{"formula": "Ni8CoFe2Mn", "sg": "No. 25", "case": "+2.4% [010] uniaxial strain, lateral dimensions fixed", "xc": "GGA-PBE", "density of states within about 0.4 eV of the Fermi level [states/eV per atom]": 0.853, "spin polarisation near the Fermi level [%]": -39.99, "largest spin moment on one atom [μB]": 3.334, "energy relative to the unstrained cell [meV/atom]": 5.306, "uniaxial stress, positive in tension [GPa]": 6.211}
{"formula": "Cu3TeS3Cl", "sg": "No. 160", "case": "biaxially strained by +0.5% in the (11-20) plane", "xc": "GGA-PBE", "lattice constant a [Å]": 7.462, "lattice constant c [Å]": 10.37, "density [g/cm³]": 4.503, "mean distance to the nearest neighbour [Å]": 2.334, "shortest distance from Cu to its first shell of neighbours [Å]": 2.290, "longest distance from Cu to its first shell of neighbours [Å]": 2.475, "measured": "unstrained Cu3TeS3Cl (R3m): a = 7.361, c = 10.401 Å (293 K, diffraction)"}